DFT results

Formula & Space group & System & Functional & Remark & Result & measured \\
\hline
YCo$_{2}$AlC (yttrium cobalt aluminum carbide) & Cmcm & (100) face, slab thickness = 5.7 Å & HSE12s & doubtful: it includes the strain energy of another functional's geometry & surface energy σ 2.25 J m-2 & - \\
Na2IrO4 & C2/m & - & r2SCAN meta-GGA & - & E$_{f}$ -1.26 eV per atom & - \\
SrCa5Mg4 & P4/mmm & (110) surface, 11.1 Å film & GGA-PBEsol & - & density of states within about 0.2 eV of the Fermi energy 1.109 states/eV per atom & - \\
Cu2HgSnTe4 & I-42m & Sb substituting for Sn, 1 in 4 & GGA-PBEsol & - & substitution energy E$_{sub}$ 0.88 eV & - \\
(101) Ra$_{2}$TeH$_{2}$ surface & I4/mmm & slab thickness = 4.2 Å & HSEsol & - & IP 3.68 eV & - \\
SnS$_{2}$ (tin sulfide) & I4$_{1}$/amd & point defect $\mathrm{Ca_{Sn}}$, sublattice concentration 1/8 & HSE06 hybrid DFT & - & theoretical widest band gap in the vicinity of the Fermi level 1.600 eV; theoretical ε(lowest unoccupied) − ε(highest occupied) 0.000 eV & undoped SnS2 (2H polytype, hexagonal layered, P-3m1): band gap = 2.25 eV (single crystal, 300 K, FTIR optical absorption) \\
BiAs$_{3}$Se$_{6}$ & P2$_{1}$/m & - & HSE06 hybrid DFT & - & theoretical E$_{g}$ 1.02 eV & - \\
MgPtIn intermetallic & F$\bar{4}$3m & (110) face, slab thickness = 11.1 Å & HSE06 hybrid DFT & - & density of states within about 0.2 eV of the Fermi energy 0.420 states/eV per atom & - \\